First-principles data

According to HSE06 hybrid DFT, neutral interstitial indium (In_i) in trigonal Sn2In7 [P-31m] (27-atom simulation cell, In-rich chemical potentials) (remark: doubtful: it includes the strain energy of another functional's geometry) has a defect formation energy of 1.68 eV.
According to GGA-PBEsol, a neutral Hf vacancy (site 1 of 3) in Hf5CrN6 [P2/m] (24-atom cell) has a mean outward shift of the defect site's first shell of neighbours of 0.070 Å and a largest shift of a host atom of 0.133 Å.
In experiments on undoped CuCNS (P63mc), the band gap is 3.6 eV. At the HSE06+D3(BJ) level, Se substituting for N in CuCNS [P63mc] (1 in 8) shows a calculated widest gap near the Fermi level of 1.520 eV, a calculated gap between filled and empty levels of 0.262 eV, a net spin moment of the cell of 1 μB and a largest spin moment on one atom of 0.347 μB.
At the HSE06 hybrid DFT level, the (100) surface of CePdAl3 [I4mm] (4.3 Å film) shows a density of states within about 0.2 eV of the Fermi level of 0.810 states/eV per atom.